Calculated properties

Formula	Space group	System	experiment	Functional	Remark	Maximum site-projected spin moment [Bohr magnetons]
Cs3CoBr5	I4/mcm	-	-	HSE06 hybrid DFT	-	2.617
iron phosphorus trisulfide	-	nanosheet	-	DFT (PBEsol)	-	3.049
SbReVO6	P21, No. 4	-	-	r2SCAN meta-GGA	-	1.770
Be15Zr6Co8	Fm-3m	-	-	DFT (PBE)	-	0.000
lead nickel tungstate	Fm-3m, No. 225	-	-	PBE0	-	1.745
Ag2MnGeSe4	I-42m, No. 121	-	-	DFT-LDA	not the ground state	3.990
SrMn3Pt4O12	Im-3	-	-	r2SCAN meta-GGA	-	4.200
KCoSi3O8	P-1	-	-	PBE+U	-	3.090
Sc2BiFeO6	Cm	+1% biaxial strain in the (001) plane	-	PBE+U	-	3.757
Ag2Cr5Ge4O14	P1, No. 1	-	-	PBE+U	-	3.710
BaNiSe2	R-3m	-1% biaxial strain in the (0001) plane	-	optB88-vdW	-	1.173
NiTa2O6	P42/mnm	spins ferromagnetic	NiTa2O6 (tri-rutile, P42/mnm): ordered moment 1.93 μB (for Ni, 2 K, neutron powder diffraction)	revTPSS	-	1.582
ordered MnSe0.5Te0.5	C222, No. 21	-	-	HSEsol	-	4.250
HfTi2VO8	Cm, No. 8	-	-	PBE0	-	1.005
Sc4Co4Ge7	I4/mmm	-	-	DFT (PBE)	-	0.000
GaCrO3	R3c, No. 161	-	-	DFT-LDA	-	2.627
lithium hexafluoroferrate	R-3, No. 148	-	-	r2SCAN meta-GGA	-	4.290
iron monosilicide	P63/mmc, No. 194	initial structure: NiAs type	-	DFT (PBE)	doubtful	0.598
SnNiBr4	-	nanosheet	-	vdW-DF-cx	-	1.377
defect chalcopyrite manganese thiogallate	-	FM	-	rSCAN	-	4.303
HfZr2MoO8	P-4m2	-	-	DFT-LDA	-	0.001
SbNi2AlO6	R3, No. 146	+2% equibiaxial strain in (0001)	-	DFT-LDA	-	1.421
RbCoS2O8	C2/m, No. 12	-	-	PBE+U	-	3.130
CaMnN2	P63/mmc, No. 194	-	-	rSCAN	-	3.040
Rb3MnZn2F9	P63/mmc, No. 194	-	-	PBE+U	-	4.670
MgCuO2	Pm, No. 6	-	-	PBE+U	-	0.796
Ba2Sc2NiO6	I4mm, No. 107	-	-	r2SCAN meta-GGA	-	1.650
ordered Na0.5Li0.5CrF4	Immm, No. 71	+2.4% biaxial strain parallel to (100), zero out-of-plane strain	-	revPBE	-	2.777
Ba3NiO4F	I4/mcm	-	-	PBE+U	-	2.020
Lu4Fe13C4	Cmmm	-	-	DFT (PBE)	-	2.240
galaxite (manganese aluminate)	-	-	ordered moment 3.91 μB (cubic, for Mn, 4.2 K)	r2SCAN meta-GGA	not the ground state	4.460
LuRe2FeO8	P2/c, No. 13	-	-	PBE+U	-	3.730